First-principles data

PBEsol gives Ge3Si2C [P3m1, no. 156] a volume of 18.2 A^3/atom.
MACE-MPA-0 (machine-learned potential) predicts that Ga2Al4AsBi5 [P3m1, no. 156] (-1% biaxial strain in the (11-20) plane) has a volume of 30.9 A^3/atom.
r2SCAN gives the titanium aluminum nitride Ti3AlN [Pm-3m, no. 221] (-3% biaxial strain in the (111) plane) a volume of 13.6 A^3/atom.
As measured, CdS (F-43m) at ambient pressure has a volume of 24.81 Å³/atom (diffraction). PBEsol predicts that rock salt cadmium sulphide [Fm-3m, no. 225] (at 2.5 GPa) has a volume of 19.2 A^3/atom.
r2SCAN gives Pt3C [P6322] a volume of 13.5 A^3/atom.
HSE06 predicts that Cd3Be3SSe5 [Cm, no. 8] has a volume of 22.0 A^3/atom.
HSE06 predicts that B2 PdIn has a volume of 17.5 A^3/atom.
PBEsol predicts that In3Al2P2N2As [Pm, no. 6] (+1% uniaxial strain along [001]) has a volume of 19.4 A^3/atom.
EAM (force field) predicts that the Mg-Zr-Pd compound MgZrPd2 [I4mm, no. 107] has a volume of 18.5 A^3/atom.
LDA gives the Au-Cu-Sn compound AuCu5Sn6 [P-3m1, no. 164] a volume of 18.5 A^3/atom.
PBEsol gives the Mg-Fe-Pd compound MgFePd6 [Cmmm, no. 65] a volume of 14.4 A^3/atom.
Measurements on Co (Fm-3m) find a volume of 11.13 Å³/atom (291 K, diffraction). BEEF-vdW predicts that Co [R-3m] has a volume of 11.0 A^3/atom.
In the lab, HgSe (F-43m) shows a volume of 28.07 Å³/atom (diffraction). r2SCAN gives rock salt mercuric selenide a volume of 23.8 A^3/atom.
PBEsol+D3 gives tribromoborane (BBr3) [P63/m, no. 176] (at 8 GPa) a volume of 20.8 A^3/atom.
PBEsol gives BaTa2As2O11 [R-3m, no. 166] a volume of 15.5 A^3/atom.
HSE06 gives Ba2ZnMoO6 [Fm-3m] a volume of 13.3 A^3/atom.
MACE-MPA-0 (machine-learned potential) gives ZnHg4Se2Te3 [I-4m2] (-0.5% biaxial strain in the (001) plane) a volume of 33.1 A^3/atom.
r2SCAN predicts that the Pd-Cu-Ag-In compound Pd3Cu2AgIn2 [R3m, no. 160] has a volume of 15.6 A^3/atom.
r2SCAN gives the Ru-Ni-Al compound Ru2NiAl [Fm-3m, no. 225] (+1% biaxial strain in the (001) plane) a volume of 12.8 A^3/atom.
r2SCAN+rVV10 predicts that Sn4TiSSe9 [P3m1] has a volume of 25.3 A^3/atom.
Stillinger-Weber (force field) gives Hg3ZnSTe3 [R3m] a volume of 30.0 A^3/atom.
SCAN gives cesium tetrafluoroaurate (CsAuF4) [P4/mmm, no. 123] a volume of 19.4 A^3/atom.
SevenNet-0 (machine-learned potential) predicts that the Ru-Co-Ag-Al compound RuCoAg2Al6 [P3m1, no. 156] has a volume of 16.1 A^3/atom.
HSEsol predicts that Sc5Ag4Li [P4/mmm] has a volume of 19.7 A^3/atom.
Experimentally, C7H7NO2S4 (P21/c) at ambient pressure has a volume of 11.97 Å³/atom (100 K, diffraction). r2SCAN+D4 gives C7H7NO2S4 [P21/c, no. 14] (at 1 GPa) a volume of 11.2 A^3/atom.
HISS gives the Ba-Li-In compound Ba2Li6In [P-3m1, no. 164] (-3% uniaxial strain along [0001]) a volume of 29.5 A^3/atom.
SevenNet-0 (machine-learned potential) gives Sr2MgBi2 [Cmc21] a volume of 36.3 A^3/atom.
HSE06 gives Ti6C3S2 [C2/m] (+2% biaxial strain in the (100) plane) a volume of 13.3 A^3/atom.
PET-OMat-S (machine-learned potential) gives the sodium barium cadmium antimonide NaBaCdSb [P4/nmm, no. 129] a volume of 33.9 A^3/atom.
PBEsol predicts that the lutetium silver selenide LuAgSe2 [P-421m, no. 113] has a volume of 22.5 A^3/atom.
Measurements on unstrained C5Cl3MnO5Sn (P21/c) find a volume of 20.69 Å³/atom (diffraction). r2SCAN+rVV10 predicts that C5Cl3MnO5Sn [P21/c, no. 14] (+1% biaxial strain in the (001) plane) has a volume of 19.1 A^3/atom.
SevenNet-l3i5 (machine-learned potential) predicts that LiBi [P4/mmm] has a volume of 24.2 A^3/atom.